| formula | symmetry | system | functional | remark | result | lab value |
|---|---|---|---|---|---|---|
| Ta3WAl12 | Immm | +3% biaxial strain in the (001) plane | r2SCAN meta-GGA | - | computed bandgap energy 0.0 eV | - |
| orthorhombic BaSi2 | Pnma | - | r2SCAN meta-GGA | - | a-axis length 9.041 Å; cell parameter along the b axis 6.749 Å; c 11.60 Å; crystallographic density Dx 3.633 g/cm³; mean nearest-neighbour (NN) spacing 2.731 Å; minimum first-shell distance around Ba 3.390 Å | a = 8.92, b = 6.75, c = 11.57 Å (diffraction, on the paper's own axes), density = 3.68 g/cm³ (orthorhombic BaSi2 type) |
| Ag7Ge | Fm-3m | -0.5% biaxial strain in the (001) plane | GFN1-xTB (tight binding) | - | V/N 19 Å3/atom | - |
| HfV3Co4Si4 | Pm | - | DFT-LDA | - | DOS within ~0.4 eV of EF 0.787 states/eV per atom | - |
| double perovskite MgLa2GeO6 | - | - | HSE06 hybrid DFT | - | electron effective mass m* 1.37 mₑ | - |
| Ba2CaRuSe6 | I4/m | +2.4% biaxial strain in the (001) plane | DFT (PBEsol) | - | DOS within ~0.2 eV of EF 0.785 states/eV per atom; spin polarization around the Fermi energy -31.68 %; largest on-site spin moment 0.668 Bohr magnetons; strain energy Es 10.88 meV per atom; avg. in-plane stress (+ = tension) 2.418 GPa | - |
| AlCoF6 | R-3 | - | DFT (PBEsol) | doubtful: the average over energy may be far from the value at the Fermi level itself, and can even change the other way | DOS within ~0.2 eV of EF 0.786 states/eV per atom | - |
| W4Ag | I4/m | - | DFT (PBEsol) | - | softest optical mode frequency at q = 0 (negative if unstable) 121.8 cm^-1 | - |